DFT results

Ni₆Si₂B [P-62m, #189] was studied in r2SCAN meta-GGA, where its bulk modulus equals 235 GPa.
ZrCr₄As₂ [P4₂/mnm, #136] (double counting: fixed, kelvin: 600) was studied in PBEsol+DMFT at 600 K with a fixed double counting, where its magnetic ions' share of the states at the poorer edge of the gap by DMFT, taken as 0 if there is no gap or a wide band sets it equals 0.0 %.
Y₂Au₄InSn [R-3m, #166] was studied in r2SCAN meta-GGA, where its formation energy equals -0.74 eV/atom.
Experimentally, MnGa2S4 (α, C2/c) has a density of 3.6 g/cm³ (X-ray density). manganese thiogallate (MnGa₂S₄) [I-4, #82] was studied in r2SCAN meta-GGA, where its density equals 3.50 g/cm³, its energy above competing phases equals -27 meV/atom and its cohesive energy equals 3.88 eV/atom.
As measured, Bi2TeSe2 (tetradymite structure, R-3m) has a density of 7.94 g/cm³ (from X-ray cell). Bi₂TeSe₂ [P3m1, #156] was studied in r2SCAN+rVV10, where its density equals 7.43 g/cm³, its energy above competing phases equals 5 meV/atom and its cohesive energy equals 2.99 eV/atom.
Within r2SCAN meta-GGA, Yb2SnF6 [R-3m] is found to have a magnetic moment of 0.00 μB/atom.
Within r2SCAN meta-GGA, Tl₅Te₃ [I4/mcm, #140] is found to have a shear modulus of 12 GPa and a Young's modulus of 31 GPa.
K₂HfI₆ [I4/m, #87] was studied in vdW-DF-cx, where its volume equals 40.0 Å³/atom.
When Mg2NiH4 (low-temperature monoclinic, C2/c) is measured, the band gap is 1.68 eV (powder, resistivity and reflection). Within HSE06 hybrid DFT, Mg2NiH4 [Imm2] is found to have a calculated least direct gap of 2.81 eV.
YPtGe [Pnma] was studied in r2SCAN meta-GGA, where its density equals 10.19 g/cm³, its energy above competing phases equals -82 meV/atom, its cohesive energy equals 5.79 eV/atom and its states at Fermi level equals 0.39 per eV per atom.
Within HSE06 hybrid DFT, RbLiLa₂S₄ [R-3m, #166] is found to have a calculated band gap of 3.25 eV.
SrCdAsH [R-3m, #166] was studied in r2SCANh, where its calculated band gap equals 1.79 eV.
Within r2SCAN+rVV10, silver plumbite (Ag₂PbO₂) [C2/c, #15] is found to have a formation energy of -0.65 eV/atom.
Within r2SCAN meta-GGA, SrRh₂Pt₃Si₃ [Cmcm, #63] is found to have a calculated band gap of 0.00 eV.
Pt₅SbTe₄ [R3m, #160] was studied in r2SCAN meta-GGA, where its energy above competing phases equals 23 meV/atom and its states at Fermi level equals 0.42 per eV per atom.
In experiments on SnS2 (P-3m1), the density is 4.49 g/cm³ and the cohesive energy is 3.49 eV per atom (heats of formation). tin disulfide (SnS₂) [P4₂/mnm, #136] was studied in r2SCAN meta-GGA, where its density equals 4.30 g/cm³, its cohesive energy equals 3.37 eV/atom and its states at Fermi level equals 0.052 per eV per atom.
Within r2SCAN meta-GGA, LiAlSiI₃Br₅ [P2₁3, #198] is found to have a calculated band gap of 3.42 eV.
Within r2SCAN meta-GGA, Mn6Au2Sn [P4/mmm] is found to have a formation energy of -0.21 eV/atom.
In experiments on ScNi (Pm-3m), the volume is 15.94 Å³/atom (diffraction). Within r2SCAN meta-GGA, ScNi [Cmcm, #63] is found to have a volume of 16.3 Å³/atom.
Experimentally, FeSiO3 (Pbca) has a volume of 10.94 Å³/atom (297 K, diffraction). Within r2SCAN+U, FeSiO3 [C2/c] is found to have a volume of 11.2 Å³/atom.
Within r2SCAN meta-GGA, Eu2(SO4)3 [C2] is found to have a volume of 18.2 Å³/atom.
Within r2SCAN+U, La₂FeO₅ [P2₁/m, #11] is found to have a density of 5.65 g/cm³, an energy above competing phases of 129 meV/atom and a states at Fermi level of 0.36 per eV per atom.
Mn₃W₂Br₁₂ [P3, #143] was studied in r2SCAN+U+rVV10, where its volume equals 28.0 Å³/atom.
KCuF₄ [Cmcm, #63] was studied in r2SCAN meta-GGA, where its formation energy equals -2.20 eV/atom.
Experiment gives CuFe2O4 (phase not stated) a saturation magnetisation of 0.17 T (saturation). CuFe2O4 [P21/m] was studied in r2SCAN meta-GGA, where its largest atomic moment equals 3.74 μB, its magnetisation equals 0.16 T and its lead of parallel spins over the best other order equals -188 meV per magnetic atom.
YFeSbO₆ [P312, #149] was studied in r2SCAN+U, where its formation energy equals -2.21 eV/atom.
Mg2NiZn [C2/m] was studied in r2SCAN meta-GGA, where its volume equals 16.3 Å³/atom.
LiMn₂O₃ [Immm, #71] was studied in r2SCAN meta-GGA, where its largest atomic moment equals 3.79 μB, its magnetisation equals 0.00 T, its size of the spin polarisation at Fermi level equals 0.0 % and its lead of parallel spins over the best other order equals -35 meV per magnetic atom.
Ca₄MnO₅ [C2/m, #12] was studied in r2SCAN+U, where its density equals 3.72 g/cm³ and its energy above competing phases equals 18 meV/atom.
Sc₃Ru₃SiAs₂ [P-62m, #189] was studied in r2SCAN meta-GGA, where its shear modulus equals 96.5 GPa and its Young's modulus equals 243 GPa.
Within GGA-PBEsol, Ti₅Bi₃ [P6₃/mcm, #193] is found to have a formation energy of -0.15 eV/atom.
Within an optimally tuned hybrid with spin-orbit coupling, Cs₂CuTaS₄ [C2, #5] is found to have a calculated band gap of 3.95 eV.